Formula & Space group & Case & Functional & Remark & Result & experimental value \\
\hline
trigonal Te & P3221 & -2.25% biaxial strain in the (0001) plane & DFT (LDA) & - & theoretical VBM–CBM gap 0.00 eV & unstrained Te (P3121): band gap = 0.34 eV (300 K) \\
ordered Ga$_{0.5}$Al$_{0.5}$P & P-4m2, tetragonal & - & DFT-PBEsol & - & lattice parameter along the a axis 3.859 Å; length of lattice vector c 5.450 Å; ρ$_{calc}$ 3.246 g cm⁻³; mean nearest-neighbour distance 2.361 Å; min. Al–1NN distance 2.363 Å; maximum first-shell bond length around aluminum 2.363 Å & - \\
ScCu$_{2}$ & I4/mmm, tetragonal & - & WC & - & DOS within ~0.2 eV of E$_{F}$ 0.389 states/eV per atom; average electron speed at the Fermi level 5.001 10⁵ m/s & - \\
NbSSe & - & 2D sheet & DFT-PBE & - & DOS within ~0.2 eV of E$_{F}$ 0.765 states/eV per atom & - \\
TiMoCN & P3m1, trigonal & - & PET-MAD-S 1.6 (machine-learned potential) & - & formation energy -0.87 eV per atom & - \\
ordered GaSe$_{0.125}$S$_{0.875}$ & P3m1, trigonal & at 0.5 GPa & optB86b-vdW & - & theoretical VBM–CBM gap 1.38 eV & - \\
VTaC$_{2}$ & R-3m, rhombohedral & biaxial ε$_{∥}$ = +1%, (0001) plane & MS2 & - & DOS within ~0.2 eV of E$_{F}$ 0.422 states/eV per atom; average electron speed at the Fermi level 4.939 10⁵ m/s & - \\
HfTaC$_{2}$ & P4/mmm, tetragonal & - & DFT-r2SCAN & - & DOS within ~0.2 eV of E$_{F}$ 0.251 states/eV per atom; average electron speed at the Fermi level 8.506 10⁵ m/s & - \\
Ti$_{2}$TaNi$_{2}$PdGe$_{3}$ & Amm2, orthorhombic & biaxial ε$_{∥}$ = +1.5%, (001) plane & DFT-PBEsol & - & lattice parameter along the a axis 3.764 Å; b-axis length 10.89 Å; length of lattice vector c 6.342 Å; ρ$_{calc}$ 9.176 g cm⁻³; mean nearest-neighbour distance 2.467 Å; min. Ta–1NN distance 2.569 Å & - \\
VW$_{2}$ & Fmmm, orthorhombic & - & DFT-PBEsol & - & lattice parameter along the a axis 3.099 Å; b-axis length 4.429 Å; length of lattice vector c 12.98 Å; ρ$_{calc}$ 15.60 g cm⁻³; mean nearest-neighbour distance 2.629 Å; min. W–1NN distance 2.629 Å & - \\
wurtzite SiC & - & - & DFT-PBE & - & theoretical direct band gap 3.942 eV & SiC (cubic, F-43m): smallest direct gap = 6.0 eV (300 K) \\
Ag$_{7}$In$_{3}$ & P3m1, trigonal & - & PET-MAD-S 1.6 (machine-learned potential) & - & cell volume per atom 19.6 Å³ per atom & - \\
Re$_{3}$S$_{5}$Se & - & 2D sheet & DFT-PBE & doubtful & E$_{vac}$ − E$_{F}$ 4.04 eV & - \\
Al$_{3}$Nb$_{3}$C$_{4}$ & P3m1, trigonal & - & DFT-r2SCAN & doubtful: the average over energy may be far from the value at the Fermi level itself, and can even change the other way & DOS within ~0.2 eV of E$_{F}$ 0.531 states/eV per atom & - \\
ordered Mg$_{0.5}$Zn$_{0.5}$O & R-3m, rhombohedral & - & r2SCAN+D3(BJ) & - & theoretical VBM–CBM gap 3.12 eV & Mg0.5Zn0.5O (alloy, P63mc): band gap = 4.5 eV (film) \\
ZrNBr & - & sheet, +1% biaxial strain in its plane & DFT-PBEsol & - & electron band mass 0.60 m₀ & - \\
YAl$_{3}$N$_{4}$ & P-43m, cubic & at 4 GPa & DFT (LDA) & - & cell volume per atom 11.6 Å³ per atom & - \\
Ti$_{2}$PtNiSi$_{4}$ & Pm, monoclinic & under biaxial strain of +1% in the (010) plane, other dimensions fixed & DFT-PBE & - & mean nearest-neighbour distance 2.471 Å; min. Si–1NN distance 2.400 Å; maximum first-shell bond length around silicon 2.959 Å & - \\
β-GaN & - & uniaxial strain ∥ [001]: +2.4% & DFT-PBE & - & cell volume per atom 11.9 Å³ per atom & unstrained GaN (P63mc): volume = 11.52 Å³/atom (diffraction) \\
Si2GeSn & P3m1 & - & DFT-r2SCAN & without LO-TO splitting & highest optical phonon frequency at Γ 385 cm^-1 & - \\
Ni$_{2}$Cu$_{3}$ & C2/m, monoclinic & biaxial ε$_{∥}$ = -3%, (001) plane & DFT (LDA) & doubtful: the average over energy may be far from the value at the Fermi level itself, and can even change the other way & DOS within ~0.2 eV of E$_{F}$ 0.732 states/eV per atom & - \\
VNi$_{2}$AlO$_{6}$ & R3, rhombohedral & - & DFT-PBE & - & cell volume per atom 9.5 Å³ per atom & - \\
GaB$_{2}$N$_{3}$ & Imm2, orthorhombic & - & DFT (LDA) & - & theoretical direct band gap 3.155 eV & - \\
gamma′-TaCo$_{3}$ & - & biaxial ε$_{∥}$ = +0.75%, (110) plane & optB88-vdW & - & DOS within ~0.2 eV of E$_{F}$ 1.046 states/eV per atom; average electron speed at the Fermi level 2.467 10⁵ m/s; E$_{strain}$ 1.635 meV/atom; mean in-plane stress (negative in compression) 2.961 GPa & - \\